Computed values

| Compound | Space group | System | Theory | Result | experiment |
|---|---|---|---|---|---|
| MnPd2In | Fm-3m | - | DFT (PBEsol) | volume 15.7 Å³ per atom | - |
| orthorhombic Mg2CdZnTe4 | No. 38 | - | DFT (r2SCAN) | lowest optical phonon at the zone centre (negative if imaginary) 31.89 cm⁻¹; mean electronic relative permittivity 6.177; long-wavelength refractive index (mean over directions) 2.485 | - |
| tetragonal YSc3In4 | No. 139 | - | DFT (PBEsol) | lowest optical phonon at the zone centre (negative if imaginary) 37.56 cm⁻¹ | - |
| trigonal TiPb2O6 | No. 162 | - | DFT (PBEsol) | calculated smallest direct gap 0.929 eV | - |
| orthorhombic Mg2BiAsO6 | No. 63 | - | DD-PBE0 | calculated band gap 5.89 eV | - |
| rutile-type IrO2 | - | ε_[100] = +1%, uniaxial | HISS | volume 10.3 Å³ per atom | unstrained IrO2 (P42/mnm): volume 10.68 Å³/atom (diffraction) |
| tetragonal PdAuAgIn | No. 119 | - | SevenNet-0 (machine-learned potential) | elastic constant C44 23.47 GPa; Poisson's ratio (Hill average) 0.436; longitudinal speed of sound in a polycrystal 3.301 km/s; transverse speed of sound in a polycrystal 1.114 km/s; elastic Debye temperature 144.0 K | - |
| BaGaSi | P-6m2 | - | DFT (PBEsol) | volume 25.8 Å³ per atom | - |